bronze-phase TiO2, uniaxially strained by +1% along [010], zero transverse strain by SCAN0 -> theoretical bandgap 5.39 eV; vs experiment: TiO2 (TiO2 (B), C2/m): band gap 3.0 eV (n-type)
Ba4Zn2SbAsBi2 (Cm, no. 8) by r²SCAN -> theoretical bandgap 0.26 eV
GaAl2N3 (I-4m2, no. 119), uniaxially strained by -4.5% along [001], zero transverse strain by HSE06+BSE -> index of refraction n at a wavelength of 589 nm accounting for electron-hole attraction 2.280; vs experiment: GaAl2N3 (alloy, P63mc): refractive index 2.211 (film, along c, prism coupling at 632.8 nm)
MnLi5 (Cmmm, no. 65) by AM05 (remark: not the ground state) -> density of states within about 0.2 eV of the Fermi energy 0.726 states/eV per atom, electron spin polarization in an energy window around E_F -38.17 %, largest local spin magnetic moment μ_spin 4.185 μ_B
Cr3S2 (I4/mmm, no. 139) by r2SCAN+D3(BJ) -> E_form -0.16 eV per atom
CoC2N2S2 (C2/m) by LDA -> largest local spin magnetic moment μ_spin 0.923 μ_B; vs experiment: ordered moment 3.018 μB (for Co, 1.5 K, powder neutron diffraction)
Ti4AuAsC2 (P-6m2), on the lattice of Ti4AuAsN2 by r²SCAN -> density of states within about 0.2 eV of the Fermi energy 0.655 states/eV per atom
Sr2Hf3S8 (C2/m, no. 12), at a pressure of 2 GPa by PET-MAD-S 1.6 (machine-learned potential) -> mean atomic volume 24.6 Å³/atom
Sn3Ge2S10 (P-3m1, no. 164) by rVV10 -> calculated density 4.083 g/cc, ⟨d_NN⟩ 2.564 Å, unit cell dimension a 3.647 Å, average distance from the S site to its first coordination shell 2.713 Å
Al6WO12 (R-3, no. 148) by GGA-PBEsol -> E_form -2.79 eV per atom
double perovskite Ba2MgTeO6 by r²SCAN -> unit cell dimension a 8.127 Å, calculated density 6.467 g/cc, ⟨d_NN⟩ 2.143 Å
cubic perovskite LiBaF3 by GGA-PBEsol (remark: doubtful) -> m_h* (harmonic average over directions) 1.697 mₑ